First-principles data

face-centered cubic gold
functional: WC+SOC
calculated energy band gap: 0.00 eV
experimental value: band gap 0 eV (a metal, no gap)

GeAsSe, neutral Ge vacancy (site 2 of 2) in a sheet, 24-atom cell
functional: HSE06@PBE
calculated largest spacing between adjacent energy levels near the Fermi level: 1.365 eV
calculated occupied-unoccupied gap: 1.365 eV

monoclinic KAgSiO3(001) surface [C2/c, monoclinic], slab thickness = 5.0 Å
functional: PBEsol
mean nearest-neighbour (NN) spacing: 1.852 Å
separation of the film's two opposite outermost atomic planes: 3.659 Å
min. internuclear distance: 1.597 Å

hexagonal intermetallic CdAg(11-20) surface [P-6m2, hexagonal], slab thickness = 7.5 Å
functional: PBE+D3
remark: doubtful: it includes the strain energy of another functional's geometry
γ_surf: 1.22 J m⁻²

LiZnPTe3Se [P1]
functional: PBEsol
remark: doubtful: the cells may differ in a second way, such as a distortion that only some of them made, so their differences needn't come from the stated change
conduction-band effective mass: 0.85 m_0

tetragonal GeSi5N8 [I-4, tetragonal], neutral silicon vacancy defect (VSi) (site 2 of 2), 28 atoms per supercell, pure elements as reference
functional: PET-OMat-S (machine-learned potential)
defect formation enthalpy ΔH_f: 9.72 eV

alpha-PbO2-type germanium dioxide [Pbcn, orthorhombic]
functional: SevenNet-0+D3(BJ) (machine-learned potential)
volume: 9.4 Å³/atom
experimental value: GeO2 (P42/mnm): volume 9.26 Å³/atom (diffraction)

trigonal Al3P2As(11-20) surface [P3m1, trigonal], slab thickness = 3.9 Å
functional: HSE06
EA: 3.49 eV

zinc-blende aluminum arsenide(110) surface [F-43m, cubic], slab thickness = 6.1 Å
functional: PET-OMat-S (machine-learned potential)
γ_surf: 0.74 J m⁻²

cristobalite-type boron phosphate [I-4, tetragonal], substitutional silicon on the phosphorus site (SiP), site fraction 1/5
functional: PBEsol
ΔE_sub: 1.42 eV

TaNbRu2 [P4/mmm], (110) surface, 4.3 Å film
functional: LDA
density of states within about 0.2 eV of the Fermi energy: 0.984 states/eV per atom

In3P2Sb [P3m1], (11-20) surface, 4.4 Å film
functional: LDA
EA: 3.94 eV

Sn2Ge2S5Se3, nanosheet
functional: revPBE
remark: doubtful: it includes the strain energy of another functional's geometry
enthalpy of mixing from the two-dimensional end members Sn4S5Se3 and Ge4S5Se3 of the same structure type: 18.57 meV per atom

rhombohedral HfZrCN [R3m, rhombohedral], substitutional sodium on the hafnium site (NaHf), site fraction 1/7
functional: PBEsol
ΔE_sub: 4.50 eV

tetragonal titanium niobium nitride Ti2NbN3(001) surface [I4/mmm, tetragonal], slab thickness = 12.9 Å
functional: PBEsol
density of states within about 0.2 eV of the Fermi energy: 0.475 states/eV per atom

SrCd [Pm-3m], Ca substituting for Sr, 1 in 16
functional: PBEsol
density of states within about 0.4 eV of the Fermi energy: 0.710 states/eV per atom